- Pd2Ga (Pnma): r2SCANh formation energy per atom -0.71 eV/atom [experiment: formation enthalpy = -193.2 kJ/mol (powder, direct synthesis calorimetry)]
- anatase TiO2 (I4_1/amd, No. 141): PBE+D3 formation energy per atom -3.06 eV/atom [experiment: formation enthalpy = -939.7 kJ/mol (anatase, 298 K)]
- orthorhombic IrSi: DFT-PBEsol formation energy per atom -0.73 eV/atom [experiment: formation enthalpy = -134 kJ/mol (298 K)]
- Cs2TlAgBr6 (Fm-3m, No. 225): DFT-r2SCAN formation energy per atom -1.22 eV/atom
- TeI4 (I41/amd): DFT (LDA) formation energy per atom -0.08 eV/atom [experiment: TeI4 (phase not stated): formation enthalpy = -41.1 kJ/mol (average from literature data)]
- FeSi-type CoSi: MS2 formation energy per atom -0.38 eV/atom [experiment: formation enthalpy = -100.8 kJ/mol (298 K)]
- V2GeC (P63/mmc): DFT-HSE06 formation energy per atom -0.57 eV/atom
- beta-FeSO4: optB88-vdW formation energy per atom -1.32 eV/atom [experiment: FeSO4 (phase not stated): formation enthalpy = -928.4 kJ/mol (298 K)]